When In0.6Al0.4P (alloy, P63mc) is measured, the band gap is 2.23 eV (nanostructure, 300 K, photoluminescence).
Q: What does HSE06 give for tetragonal ordered In$_{0.6}$Al$_{0.4}$P (I$\bar{4}$m2) (+1% biaxial strain in the (001) plane)?
A: The calculated minimum vertical band gap is 2.060 eV.

Q: What does LDA give for chalcopyrite ZnGeSb$_2$ (+1.5% biaxial strain in the (001) plane)?
A: The strain energy E$_s$ is 3.152 meV per atom and the mean in-plane stress σ$_∥$ (positive = tensile) is 1.227 GPa.

Task: estimate the N12 result for orthorhombic Nb$_3$W$_5$ (Pmm2).
Answer: mean atomic volume 16.7 Å3/atom

Q: What does HSE06+D3(BJ) give for monoclinic SnZrS$_2$Te$_2$ (Cm)?
A: The density of electronic states g(E) within roughly 0.2 eV on either side of the Fermi level is 0.157 states/eV per atom, the G$_H$ is 20.69 GPa, the Young's modulus (Voigt–Reuss–Hill average) is 51.92 GPa and the polycrystalline Poisson's ratio ν (Hill average) is 0.255.

As measured, InP (P63mc) has a band gap of 1.42 eV (nanostructure, 300 K, photoluminescence).
Q: What does HSE06 give for wurtzite indium monophosphide (P6$_3$mc)?
A: The calculated band-gap energy is 1.45 eV.

Q: What does PET-OMat-S (machine-learned potential) give for trigonal InGaAlSb$_3$ (P3m1)?
A: The lowest zone-center optical phonon frequency (negative if imaginary) is 31.78 cm^-1, the orientation-averaged phonon thermal conductivity at 300 K is 10.26 W/(m K), the lattice thermal conductivity perpendicular to the c axis at 300 K is 10.88 W/(m K), the lattice contribution to the c-axis thermal conductivity at 300 K is 9.015 W/(m K) and the average lattice thermal conductivity of the isotopically pure crystal at 300 K is 10.34 W/(m K).

Task: estimate the HSE12+SOC result for orthorhombic HfIrCu (Cmcm) (-0.8% biaxial strain in the (010) plane).
Answer: density of electronic states g(E) within roughly 0.2 eV on either side of the Fermi level 0.407 states/eV per atom, strain energy E$_s$ 1.572 meV per atom and mean in-plane stress σ$_∥$ (positive = tensile) -2.024 GPa

Task: estimate the PET-MAD-S 1.6 (machine-learned potential) result for tetragonal Rb$_2$ZnGeSe$_4$ (I$\bar{4}$2m) (remark: without LO-TO splitting).
Answer: ω$_{max}$(Γ) 276 cm^-1

Task: estimate the PET-OMat-S (machine-learned potential) result for tetragonal Cd$_4$SnSe$_5$ (I4/mmm).
Answer: formation enthalpy -0.47 eV/atom

Task: estimate the optB88-vdW result for Ta2PtPd (Amm2) (remark: doubtful: it includes the strain energy of another functional's geometry).
Answer: formation enthalpy -0.37 eV/atom

Task: estimate the r²SCAN result for orthorhombic TaPSe (Immm).
Answer: formation enthalpy -0.76 eV/atom

Q: What does HSE06 give for monoclinic La$_4$Se$_3$SCl$_4$ (Pm) (-1.2% biaxial strain in the (001) plane)?
A: The calculated band-gap energy is 2.21 eV.

Task: estimate the r2SCAN+rVV10 result for rhombohedral SnGeTe$_3$ (R$\bar{3}$).
Answer: calculated band-gap energy 0.00 eV

Task: estimate the PET-MAD-S 1.6+D3(BJ) (machine-learned potential) result for Cs2ScLuS4 (P-3m1).
Answer: G$_H$ 28.66 GPa, Young's modulus (Voigt–Reuss–Hill average) 72.23 GPa, single-crystal elastic constant C11 88.11 GPa, single-crystal elastic constant C12 31.97 GPa, single-crystal elastic constant C13 27.42 GPa and single-crystal elastic constant C33 102.2 GPa

Task: estimate the LDA result for hexagonal Hf$_2$CAs (P6$_3$/mmc).
Answer: formation enthalpy -1.07 eV/atom

Task: estimate the HSE06 result for cubic YHfIrZn (F$\bar{4}$3m).
Answer: mean atomic volume 19.3 Å3/atom

Task: estimate the PBEsol result for monoclinic BaPtAs$_2$O$_8$ (C2/m).
Answer: lowest zone-center optical phonon frequency (negative if imaginary) 45.69 cm^-1, mean electronic dielectric constant ε$_∞$ 4.141 and isotropically averaged refractive index n(λ → ∞) 2.035

Q: What does r²SCAN give for tetragonal Cs$_2$GeF$_2$Cl$_4$ (I4/mmm) (at 3 GPa)?
A: The calculated band-gap energy is 3.23 eV.

Task: estimate the r²SCAN result for trigonal KRhTe$_2$ (P$\bar{3}$m1).
Answer: lowest zone-center optical phonon frequency (negative if imaginary) 92.47 cm^-1, orientation-averaged phonon thermal conductivity at 300 K 5.008 W/(m K), lattice thermal conductivity perpendicular to the c axis at 300 K 6.449 W/(m K), lattice contribution to the c-axis thermal conductivity at 300 K 2.126 W/(m K) and average lattice thermal conductivity of the isotopically pure crystal at 300 K 5.105 W/(m K)

Task: estimate the PET-MAD-S 1.6 (machine-learned potential) result for CuAuZnGeTe4 (I-4) (remark: without LO-TO splitting).
Answer: ω$_{max}$(Γ) 199 cm^-1

Q: What does BEEF-vdW give for tetragonal Cs$_2$PbCl$_2$At$_2$ (I4/mmm)?
A: The bulk elastic modulus is 12 GPa.

Q: What does PBEsol give for LaIn2BiTe4 (P2/m) (+1.2% biaxial strain in the (001) plane)?
A: The calculated band-gap energy is 0.00 eV.

Task: estimate the MS2 result for Y2PtAl3 (R-3m).
Answer: calculated band-gap energy 0.00 eV

Task: estimate the PBEsol result for trigonal Cd$_3$Sb$_2$ (P$\bar{3}$m1).
Answer: single-crystal elastic constant C33 80.41 GPa, single-crystal elastic constant C44 15.87 GPa, ħω_p (directional average) 4.463 eV, Drude plasma frequency for light polarized in the basal plane 4.736 eV, Drude plasma energy ħω_p along the c axis 3.859 eV and ⟨ρλ⟩ (orientational average) 20.00 10⁻¹⁶ Ω m²